formula & space group & case & method & remark & result & observed \\
\hline
V3W2 & R-3m & - & PET-OMAD-S (machine-learned potential) & - & modulus of rigidity (Hill average) 49.14 GPa; Young's modulus (Voigt–Reuss–Hill average) 137.0 GPa; C$_{11}$ 276.9 GPa; C$_{12}$ 179.7 GPa; C$_{13}$ 189.3 GPa; C$_{33}$ 266.1 GPa & - \\
SiC & P3m1 & +1.5% uniaxial strain along [11-20] & DFT-r2SCAN & without LO-TO splitting & top zone-centre optical mode 938 cm^-1 & unstrained SiC (3-layer polytype, F-43m): highest zone-centre phonon 795 cm⁻¹ (Raman) \\
orthorhombic AuCaLaNi & Amm2, orthorhombic & fixed CaLaIrNi cell & DFT-PBEsol & - & calculated VBM–CBM gap 0.00 eV & - \\
monoclinic AsB$_4$P$_3$ & Cm, monoclinic & - & HISS & - & theoretical Vickers hardness (H$_v$, empirical model) 26.68 GPa; longitudinal sound velocity v$_l$ (polycrystalline) 10.58 km s⁻¹; isotropic aggregate V$_S$ 6.935 km s⁻¹; Debye temperature from elastic constants 990.0 K & - \\
orthorhombic C$_2$V$_2$Zr & Immm, orthorhombic & - & DFT (LDA) & - & average volume per atom 11.9 Å³ per atom & - \\
tetragonal BiGa$_2$Ir$_4$Nb$_4$Sb & I$\bar{4}$, tetragonal & - & DFT-PBEsol & - & hole conductivity effective mass (directional harmonic mean) 0.397 m_e; modulus of rigidity (Hill average) 70.22 GPa; Young's modulus (Voigt–Reuss–Hill average) 187.1 GPa; C$_{11}$ 266.5 GPa; C$_{12}$ 146.9 GPa & - \\
orthorhombic AuCaLi & Imm2, orthorhombic & 1.5 GPa & DFT-PBEsol & without LO-TO splitting & top zone-centre optical mode 384 cm^-1 & - \\
rhombohedral CsGaS$_2$ & R$\bar{3}$m, rhombohedral & - & DFT-r2SCAN & - & lowest optical phonon frequency at Γ (imaginary shown as negative) 56.66 cm^-1; ⟨ε$_∞$⟩ 5.845; mean long-wavelength refractive index 2.418; optical anisotropy Δn (n$_e$ − n$_o$) -0.161 & - \\